When cadmium(II) telluride (-2% equibiaxial strain in (110)) is calculated with LDA, the volume per atom is 32.9 Å3/atom. As measured, unstrained CdTe (F-43m) has a volume of 34.01 Å³/atom (diffraction).
We ran HSE06 on YTiRh2 [P4/mmm] (remark: without LO-TO splitting) and found that its maximum zone-center phonon frequency (no LO-TO splitting) is 290 cm^-1.
When ReMoS3Te [P3m1] is calculated with r²SCAN+D3(BJ), the volume per atom is 19.1 Å3/atom.
We ran PBEsol on BaSrScNbO6 [Cm] (+1% equibiaxial strain in (001)) and found that its ΔE vs. the undeformed cell is 2.428 meV atom⁻¹ and its ⟨σ∥⟩ (tension positive) is 2.883 GPa.
When zinc molybdenum oxide [C2/c] is calculated with PBEsol, the hole eff. mass (directional harmonic avg.) is 1.741 mₑ.
We ran PBEsol on Sc6AlGaN2 [Fm-3m] and found that its volume per atom is 16.5 Å3/atom.
When Fr3AtI2Br3Cl3 [Cm] is calculated with r2SCAN, the ρ is 5.068 g/cm3, the mean NN distance is 2.912 Å, the unit cell dimension a is 17.58 Å, the lattice parameter b is 6.593 Å, the cell length c is 8.740 Å and the angle β between the conventional lattice vectors a and c is 106.9 degrees.
When 2H-carborundum (under uniaxial strain of -1.2% in the [1-100] direction) is calculated with r2SCAN, the volume per atom is 10.2 Å3/atom. When unstrained SiC (P63mc) is measured, the volume is 10.34 Å³/atom (diffraction).
We ran r²SCAN0 on rutile tin(IV) oxide [P42/mnm] (-1.2% equibiaxial strain in (100)) and found that its calculated min. direct gap is 4.530 eV, its ΔE vs. the undeformed cell is 3.419 meV atom⁻¹ and its ⟨σ∥⟩ (tension positive) is -3.898 GPa. Measurements on unstrained SnO2 (rutile, P42/mnm) find a band gap of 3.7 eV (0 K).
We ran PBEsol on CoCu [Pm-3m] and found that its near-Fermi-level density of states (DOS, window half-width ≈ 0.2 eV) is 0.875 states/eV per atom, its Fermi velocity averaged over the Fermi surface is 3.250 10⁵ m/s, its spin polarisation near the Fermi level is -69.00 %, its C11 is 195.6 GPa, its C12 is 198.5 GPa and its C44 is 168.3 GPa.
When AlZrIn6 [P4/mmm] is calculated with HSE06, the near-Fermi-level density of states (DOS, window half-width ≈ 0.2 eV) is 0.385 states/eV per atom.
When CaCu4P2 [R-3m] (-0.5% equibiaxial strain in (0001)) is calculated with r2SCAN, the calculated bandgap is 0.00 eV.
We ran r2SCAN on Rb2SnH6 [Fm-3m] (on the lattice of K2SnH6) and found that its calculated bandgap is 1.87 eV.
We ran rev-vdW-DF2 on bismuth orthoarsenate [I41/a] (remark: without LO-TO splitting) and found that its maximum zone-center phonon frequency (no LO-TO splitting) is 761 cm^-1.
When K2PdF3Cl [Amm2] is calculated with HSE06, the CBM effective mass is 1.59 mₑ.
When Ta5As2P3 [P-6m2] is calculated with N12, the volume per atom is 15.6 Å3/atom.
When NaIBr6 [R-3] is calculated with vdW-DF-C09 (remark: without LO-TO splitting), the maximum zone-center phonon frequency (no LO-TO splitting) is 205 cm^-1.
When B2 AlPt [Pm-3m] is calculated with PBEsol, the near-Fermi-level density of states (DOS, window half-width ≈ 0.2 eV) is 0.339 states/eV per atom.
We ran PBEsol on KInO2 [P-3m1] (remark: doubtful) and found that its hole eff. mass (directional harmonic avg.) is 1.397 mₑ.
We ran PBEsol on La2CoSi [R3m] and found that its lowest ω_opt(Γ) (< 0 if imaginary) is 51.02 cm^-1.
We ran rVV10 on WVS3Te [P3m1] and found that its formation enthalpy is -0.67 eV per atom.
We ran WC on FeNbF6 [Fm-3m] and found that its total magnetic moment per atom is 0.38 μB per atom.
We ran PET-OMat-S (machine-learned potential) on Ti2GeSi2 [Immm] (remark: without LO-TO splitting) and found that its maximum zone-center phonon frequency (no LO-TO splitting) is 446 cm^-1.
When CoSn2 [I4/mcm] is calculated with r2SCAN, the near-Fermi-level density of states (DOS, window half-width ≈ 0.2 eV) is 0.447 states/eV per atom.
We ran PBEsol on Au2InSnSb2 [R3m] and found that its C33 is 84.10 GPa, its C44 is 11.92 GPa, its Voigt-Reuss-Hill Poisson ratio ν_VRH is 0.456, its longitudinal sound velocity vl (polycrystalline) is 3.039 km/s, its isotropic aggregate VS is 0.867 km/s and its Debye temperature ΘD from the average sound velocity is 100.8 K.
When In2AlAs3 [P3m1] (in the In2AlSb3 lattice) is calculated with PBEsol, the calculated bandgap is 0.00 eV.
We ran r2SCAN on CdHg2ZnTeS3 [Amm2] and found that its volume per atom is 26.4 Å3/atom.
When RbYS2 [P63/mmc] (+1.5% equibiaxial strain in (10-10)) is calculated with r2SCAN, the lowest ω_opt(Γ) (< 0 if imaginary) is 43.82 cm^-1.
We ran HSE06 on Ba2MgAl7 [P-4m2] and found that its formation enthalpy is -0.27 eV per atom.
We ran SevenNet-l3i5 (machine-learned potential) on Li3Ga [Fm-3m] and found that its volume per atom is 16.0 Å3/atom.
We ran PBEsol on Na4LiI5 [Immm] and found that its formation enthalpy is -1.40 eV per atom.
We ran TM on CaMgVI6 [P312] (+2% biaxial strain in the (0001) plane, other dimensions held) and found that its total magnetic moment per atom is 0.33 μB per atom.